DFT (PBE) run on GeSi3 (space group P3m1), at 2 GPa finished: lowest ω_opt(Γ) (< 0 if imaginary) = 84.02 cm-1
DFT (PBE) run on MgZn2S2Se (space group P3m1) finished: directional harmonic mean hole mass ⟨1/m_h*⟩⁻¹ = 0.434 m₀
DFT (PBE) run on trigonal In2GaAl3N6 (space group #156) finished: lowest ω_opt(Γ) (< 0 if imaginary) = 57.32 cm-1
optB88-vdW run on monoclinic ordered Si2Ge0.5Sn0.5C (space group #6), +4.5% biaxial strain in the (100) plane finished: mean atomic volume = 18.4 Å³ per atom
WC run on orthorhombic BaSr2Hf3O9 (space group #65), on the lattice of BaSr2Ti3O9 (remark: doubtful) finished: directional harmonic mean hole mass ⟨1/m_h*⟩⁻¹ = 0.556 m₀
GW (G₀W₀@PBE) run on trigonal tellurium, +1.5% biaxial strain in the (10-10) plane finished: theoretical band gap = 0.38 eV [measured: unstrained Te (P3121): band gap 0.33 eV (298 K)]
DFT (PBEsol) run on rhombohedral InGaO3 (space group #148), -2.4% uniaxial strain along [1-100], other dimensions held finished: theoretical band gap = 1.60 eV [measured: unstrained InGaO3 (β-Ga2O3 type, C2/m): band gap 3.3 eV (approximate)]
DFT (PBE) run on CsCl-type AuMg, +3.6% uniaxial strain along [001], other dimensions held finished: lowest ω_opt(Γ) (< 0 if imaginary) = 171.5 cm-1
AM05 run on HfMnP (space group P4/nmm) (remark: doubtful: it includes the strain energy of another functional's geometry) finished: enthalpy of formation = -1.07 eV per atom
DFT-LDA run on orthorhombic ordered NiSi0.25Ge0.75 (space group #31), +3% uniaxial strain along [001], other dimensions held finished: mean density of states in a window of roughly ±0.4 eV centred on E_F = 0.318 states/eV per atom, energy relative to the unstrained structure = 7.343 meV atom⁻¹, uniaxial normal stress (compression negative) = 6.330 GPa
DFT (PBEsol) run on Y6ScAlN8 (space group C2/m), -1% biaxial strain in the (001) plane finished: energy relative to the unstrained structure = 3.321 meV atom⁻¹, direction-averaged in-plane stress σ_ip (positive for tension) = -4.004 GPa
DFT (PBE) run on tetragonal Ba3Ca3InBiO2 (space group #115) finished: lowest ω_opt(Γ) (< 0 if imaginary) = -126.4 cm-1
DFT-LDA run on cubic perovskite cesium germanium triiodide finished: theoretical band gap = 0.16 eV [measured: CsGeI3 (R3m): band gap 1.74 eV (300 K, band-edge photoluminescence peak)]
DFT (PBEsol) run on rhombohedral ordered In0.5Ga0.5P0.5Sb0.5 (space group #160), -0.5% biaxial strain in the (0001) plane finished: energy relative to the unstrained structure = 0.523 meV atom⁻¹, direction-averaged in-plane stress σ_ip (positive for tension) = -0.606 GPa
DFT (PBE) run on orthorhombic NbMoV2S8 (space group #47) finished: mean density of states in a window of roughly ±0.4 eV centred on E_F = 0.713 states/eV per atom, spin polarization near the Fermi level = 12.99 %
DFT (PBEsol) run on monoclinic ordered Ge0.25Si0.75O2 (space group #12) (remark: without LO-TO splitting) finished: maximum zone-center phonon frequency (no LO-TO splitting) = 898 cm-1
DFT (PBE) run on orthorhombic Sr2RhO2S2 (space group #44), +1% biaxial strain in the (001) plane finished: mean density of states in a window of roughly ±0.2 eV centred on E_F = 0.494 states/eV per atom, spin polarization near the Fermi level = -53.77 %, largest single-site spin moment (m_max) = 0.450 Bohr magnetons, energy relative to the unstrained structure = 1.821 meV atom⁻¹, direction-averaged in-plane stress σ_ip (positive for tension) = 1.540 GPa
PET-OMat-S (machine-learned potential) run on monoclinic LiFeS2 (space group #12), -1.5% biaxial strain in the (001) plane finished: mean atomic volume = 13.9 Å³ per atom
PET-OMAD-S (machine-learned potential) run on Ti4Mo4C5 (space group Cm) finished: VRH shear modulus G = 110.5 GPa, aggregate Young's modulus Y (VRH) = 283.3 GPa
DFT (PBE) run on rhombohedral B5AlN6 (space group #146), -1% uniaxial strain along [0001] finished: unit-cell parameter a = 4.620 Å, c-axis lattice parameter = 12.92 Å, density ρ = 3.443 g/cc, mean nearest-neighbour distance = 1.593 Å, d_min(Al–first shell) = 1.810 Å, largest Al–ligand distance in the first coordination shell = 1.812 Å
DFT (PBEsol) run on PbSi2N4 (space group Cc) finished: directional harmonic mean hole mass ⟨1/m_h*⟩⁻¹ = 1.174 m₀
DFT (PBEsol) run on rock salt tantalum monocarbide finished: density ρ = 14.65 g/cc, mean nearest-neighbour distance = 2.220 Å, unit-cell parameter a = 4.440 Å, average Ta-site bond length (6 nearest neighbors) = 2.220 Å [measured: density 14.3 g/cm³ (face-centred cubic), a = 4.455 Å (face-centred cubic)]
rigid-ion Morse (force field) run on Sn3GeO8 (space group Immm), -1.5% uniaxial strain along [010] finished: mean atomic volume = 11.2 Å³ per atom
DFT (r2SCAN) run on trigonal AgCuAl (space group #156) finished: unit-cell parameter a = 2.813 Å, c-axis lattice parameter = 6.462 Å, density ρ = 7.440 g/cc, mean nearest-neighbour distance = 2.611 Å, d_min(Ag–first shell) = 2.744 Å, largest Ag–ligand distance in the first coordination shell = 2.813 Å